Simulation summary

PBE predicts that Cs2NaYCl6 in Fm-3m has a calculated bandgap energy of 5.0 eV.
PBEsol predicts that ZnCd₂MgS₄ in #156 has a bulk modulus of 63 GPa.
PBE+U gives VCs₂F₆ in #63 a mean atomic volume of 20 Å³/atom.
LDA (VWN) gives FeNiB in Ima2 (+3.6% biaxial strain in the (001) plane, other dimensions held) a density of states N(E) averaged over approximately E_F ± 0.2 eV of 0.834 states/eV per atom, a near-E_F spin polarization of -36.89 % and a max. atomic spin moment m_s of 1.898 μB.
PBE+D3(BJ) predicts that Sn₃MgO₄ in #25 (at 4.5 GPa) has a mean atomic volume of 16 Å³/atom.
PBE predicts that c-BN (at 4.5 GPa) has an ε_∞ (isotropic average) of 4.603. In experiments on BN (cubic, F-43m) at ambient pressure, the electronic permittivity is 4.5 (300 K).
PBEsol predicts that AlGaO₃ in #8 (ε_biax = +1.5% in the (100) plane) has a longest center-to-vertex distance in the O coordination polyhedron of 2.070 angstrom and a strain perpendicular to the (100) plane of -1.740 %.
rev-vdW-DF2 predicts that C in #166 has an a of 2.465 angstrom, a c-axis lattice parameter of 20.55 angstrom, a ρ of 2.213 g/cm3, a mean nearest-neighbour distance of 1.423 angstrom, a shortest C–neighbor distance in the first coordination shell of 1.423 angstrom and a longest center-to-vertex distance in the C coordination polyhedron of 1.423 angstrom. Experiment gives C (graphite, P63/mmc) a density of 2.3 g/cm³ (HOPG).
LDA predicts that RuTiSr₂O₆ in #123 has a density of states N(E) averaged over approximately E_F ± 0.2 eV of 0.348 states/eV per atom.
MACE-MPA-0+D3(BJ) (machine-learned potential) gives GaIn₅As₂P₄ in #1 (uniaxial strain ε = -2% along [010]) a mean atomic volume of 26 Å³/atom.
MACE-MPA-0 (machine-learned potential) gives WCrB8 in C2/m (+2.4% biaxial strain in the (001) plane) a mean atomic volume of 8 Å³/atom.
PET-MAD-S 1.6 (machine-learned potential) gives α-quartz SiO₂ in #154 (ε_biax = -3% in the (0001) plane) a mean atomic volume of 12 Å³/atom. Experimentally, unstrained SiO2 (P3221) has a volume of 12.54 Å³/atom (diffraction).
PBEsol gives InAg in #12 (ε_biax = +1.5% in the (001) plane) a mean atomic volume of 21 Å³/atom.
PW91 gives Sn₃Ag₅Ni₄ in #156 (remark: doubtful: it includes the strain energy of another functional's geometry) a formation enthalpy of 0.1 eV atom⁻¹.
LAK gives HgMg₃STe₃ in #25 (uniaxial strain ε = -1% along [100]) a hole conductivity effective mass (directional harmonic mean) of 0.407 m0.
r2SCAN predicts that ZnCu₂SiO₄ in #164 has a density of states N(E) averaged over approximately E_F ± 0.2 eV of 0.251 states/eV per atom, a near-E_F spin polarization of -57.61 % and a max. atomic spin moment m_s of 0.134 μB.
PBE gives ZrSrO₃ in #8 (in the unit cell of CaZrO₃) an effective mass of electrons of 1.22 m0.
AM05 gives Al₂InScN₄ in #123 a mean atomic volume of 10 Å³/atom.
PBE predicts that Ti₂SrBaO₆ in #38 ([010], [001] shear strain component = +1.2%) has a strain energy of 0.069 meV atom⁻¹ and a shear stress σ_s of 0.168 GPa.
PBE+D3(BJ) gives ZnAu₄ in #166 (ε_biax = +2.4% in the (0001) plane) (remark: doubtful) a density of states N(E) averaged over approximately E_F ± 0.2 eV of 0.331 states/eV per atom.
r2SCAN predicts that Zr₂HfSr₃O₉ in #123 has an effective mass of electrons of 0.52 m0.
HSE06@PBE gives ordered Ge₁.₅Si₁.₅N₄ in #6 (ε_biax = +1.5% in the (100) plane) a calculated lowest direct bandgap of 4.488 eV.
r2SCAN predicts that SnHfO₄ in #8 has a min. optical phonon freq. at Γ (imag. as negative) of 86.56 1/cm, an ε_∞ (isotropic average) of 3.709 and a directionally averaged long-wavelength refractive index of 1.926.
SevenNet-0+D3(BJ) (machine-learned potential) predicts that PbMgN₂ in #156 (at 12 GPa) has a min. optical phonon freq. at Γ (imag. as negative) of 72.28 1/cm.